Computed values

orthorhombic Sc3Se2S in Immm, (100)-oriented surface, 5.6 Å slab
functional: N12
work function: 2.8 eV

BaIrIn2 in R3m, (11-20) surface, 7.0 Å film
functional: DFT-r2SCAN
work function: 2.6 eV

hexagonal titanium ditelluride in P63mc, two-dimensional structure, 2 layers thick
functional: r²SCAN+D3(BJ)
work function: 5.0 eV
measured: TiTe2 (1T-CdI2 type, P-3m1): work function = 5.5 eV ((001) face, very-low-energy electron diffraction)

Hf2Co3Al in P63/mmc, (10-10) surface, 13.0 Å film
functional: DFT-HSE06
remark: doubtful: the cells may be in different spin or electronic states, so their differences needn't come from the stated change
work function: 3.8 eV

Pb3SnS4 in C2/m, (010) surface, 6.2 Å film
functional: HSE03
remark: doubtful
work function: 3.7 eV

monoclinic Zr2CoGe in P21/m, (110)-oriented surface, 9.0 Å slab
functional: DFT-r2SCAN
work function: 4.5 eV

orthorhombic SrLa5Ag6 in Cmmm, (100)-oriented surface, 8.0 Å slab
functional: DFT-HSE06
work function: 2.9 eV

triclinic Li2TlMnBr6 in P-1, (100)-oriented surface, 20.8 Å slab
functional: DFT-PBEsol
work function: 5.5 eV